Crystal & Symmetry & experiment & Theory & Bulk modulus B$_0$ [GPa] \\
\hline
osmium ruthenium phosphide (OsRuP$_4$) & No. 14 & - & PET-OMat-S (machine-learned potential) & 196 \\
Ga3SbS4 & I4/mmm & - & DFT-PBEsol & 72 \\
scandium indium gallium nitride (ScIn$_3$Ga$_2$N$_6$) & No. 8 & - & PET-OMAD-S (machine-learned potential) & 145 \\
Al$_4$PSbAs$_2$ & No. 82 & - & MACE-MPA-0 (machine-learned potential) & 77 \\
ZnMgSi$_2$O$_6$ & No. 146 & - & rigid-ion Morse (force field) & 194 \\
yttrium gallium oxide (YGaO$_3$) & No. 155 & - & DFT-PBEsol & 173 \\
Sr3HfTi2O9 & P-3m1 & - & SevenNet-l3i5 (machine-learned potential) & 163 \\
Ge$_2$SnSiO$_8$ & No. 71 & - & rigid-ion Morse (force field) & 259 \\
cesium indium iodide CsInI2 & P-3m1, no. 164 & - & DFT-PBE & 11 \\
NaScZn4N4 & P2/m & - & r²SCAN+D3(BJ) & 142 \\
Fe-Pt-Ni compound FePtNi & No. 156 & - & DFT-PBEsol & 230 \\
PbF2 & Fm-3m & bulk modulus = 63 GPa (at 296 K, from adiabatic elastic data) & DFT-PBEsol & 77 \\
Ga$_5$AsSb$_4$ & No. 44 & - & SevenNet-0 (machine-learned potential) & 43 \\
Pt-Pd compound Pt$_3$Pd$_2$ & No. 12 & - & MACE-MPA-0 (machine-learned potential) & 212 \\
MgNa$_4$Te$_2$Br$_2$ & No. 139 & - & PET-MAD-S 1.6 (machine-learned potential) & 27 \\
SnPbPCl & P2/m & - & DFT-PBE & 41 \\